Computed values

hcp yttrium (No. 194) (under 1.5 GPa) was studied in PET-MAD-S 1.6 (machine-learned potential), where its average volume per atom equals 32.3 Å³/atom. As measured, Y (P63/mmc) at ambient pressure has a volume of 33.79 Å³/atom (diffraction).
PtPdNi₂Si₂Ge₂ (No. 6) was studied in PET-OMat-S (machine-learned potential), where its average volume per atom equals 14.5 Å³/atom.
Within MACE-MPA-0 (machine-learned potential), SnGeSi (No. 156) is found to have an average volume per atom of 26.1 Å³/atom.
Within RPBE, AuCuIn (F-43m) is found to have an average volume per atom of 21.3 Å³/atom.
Within PBE, germanium (under 8 GPa) is found to have an average volume per atom of 21.6 Å³/atom. Experiment gives Ge (Fd-3m) at ambient pressure a volume of 22.64 Å³/atom (298 K, diffraction).
Within PBE, In₂AsSb (No. 21) is found to have an average volume per atom of 25.8 Å³/atom.
hexagonal cesium magnesium chloride (ε_biax = +1% in the (0001) plane) was studied in PBEsol+D3(BJ), where its average volume per atom equals 26.3 Å³/atom.
Cu3Au-type NiPt₃ was studied in PBE (remark: not the ground state), where its average volume per atom equals 14.6 Å³/atom.
Within PBE, Pb2ZrTiO6 (P4mm) (P4mm order with 67% unlike pairs) is found to have an average volume per atom of 14.3 Å³/atom.
Sc3Al (P63/mmc) was studied in PBEsol, where its average volume per atom equals 21.0 Å³/atom.
Within SevenNet-l3i5 (machine-learned potential), PbSbS2Br (C2/m) (-1% uniaxial strain along [100]) is found to have an average volume per atom of 29.5 Å³/atom.
Within PBEsol, Hf₂Nb₂CN₃ (No. 6) (ε_biax = +1.5% in the (001) plane) is found to have an average volume per atom of 11.3 Å³/atom.
thulium phosphide (No. 225) was studied in r²SCAN, where its average volume per atom equals 22.1 Å³/atom.
ScGe₂TaO₆ (No. 225) (under 1.5 GPa) was studied in TPSS, where its average volume per atom equals 12.8 Å³/atom.
EuPbTe₂ (No. 166) (+1.6% uniaxial deformation along [0001]) was studied in PET-OMat-S (machine-learned potential), where its average volume per atom equals 36.0 Å³/atom.
Within LDA, Ge2S3Se (P3m1) is found to have an average volume per atom of 19.4 Å³/atom.
Mn₂SeSO₈ (No. 38) was studied in r²SCAN, where its average volume per atom equals 12.6 Å³/atom.
Within PBE, nickel monosilicide (No. 194) is found to have an average volume per atom of 15.5 Å³/atom. In the lab, NiSi (Pnma) shows a volume of 12.09 Å³/atom (diffraction).
Within GFN1-xTB (tight binding), cobalt monosilicide (No. 225) is found to have an average volume per atom of 13.0 Å³/atom.
SrPbRu₂O₆ (No. 121) (ε_biax = +1% in the (110) plane) was studied in PBEsol, where its average volume per atom equals 12.1 Å³/atom.
Within PBEsol, NbWMo (No. 156) (under 4 GPa) is found to have an average volume per atom of 15.8 Å³/atom.
GeSi₁₅ (No. 38) (ε_biax = -0.8% in the (010) plane) was studied in GFN1-xTB (tight binding), where its average volume per atom equals 21.9 Å³/atom.
ZrSi₅N₈ (No. 6) (ε_biax = -1.6% in the (100) plane) was studied in PBE, where its average volume per atom equals 11.5 Å³/atom.
AgSi3 (P-6m2) was studied in PBE, where its average volume per atom equals 15.7 Å³/atom.
arsenic triiodide (No. 148) (-1% uniaxial deformation along [11̄00]) was studied in rev-vdW-DF2, where its average volume per atom equals 36.6 Å³/atom. In experiments on unstrained AsI3 (R-3), the volume is 40.19 Å³/atom (diffraction).
GeSi₃O₈ (No. 12) (ε_biax = -2.4% in the (001) plane) was studied in SevenNet-0 (machine-learned potential), where its average volume per atom equals 8.2 Å³/atom.
m-lanthanum niobate (ε_biax = +0.5% in the (010) plane) was studied in PBEsol, where its average volume per atom equals 13.7 Å³/atom. In the lab, unstrained LaNbO4 (C2/c) shows a volume of 13.85 Å³/atom (diffraction).
Within PBE, rocksalt barium selenide (under 1 GPa) is found to have an average volume per atom of 36.1 Å³/atom. As measured, BaSe (Fm-3m) at ambient pressure has a volume of 35.94 Å³/atom (diffraction).
Ti₂HfCN₂ (No. 156) was studied in LDA, where its average volume per atom equals 10.1 Å³/atom.
Within MACE-MPA-0 (machine-learned potential), InSc₃AlN₅ (No. 160) is found to have an average volume per atom of 11.2 Å³/atom.
Within PBEsol, TaW₂Mo (No. 10) (ε_biax = +1.5% in the (001) plane) is found to have an average volume per atom of 16.3 Å³/atom.
magnesium tin nitride (No. 156) (under 20 GPa) was studied in PET-OMAD-S (machine-learned potential), where its average volume per atom equals 12.4 Å³/atom.